Simulation summary

- ThTe (Pnma, no. 62): DFT (PBE) volume 31.4 Å³ per atom [measured: ThTe (Pm-3m): volume 27.96 Å³/atom (diffraction)]
- LiVF3 (Fddd, no. 70): hybrid DFT (HSE06) computed minimum vertical gap between the valence and conduction bands 4.22 eV
- ScGeBO5 (C2/c): hybrid DFT (HSE06) computed Eg 6.09 eV
- NaCrVO6 (C2, no. 5): DFT (r2SCAN) net spin moment 0.00 μB per atom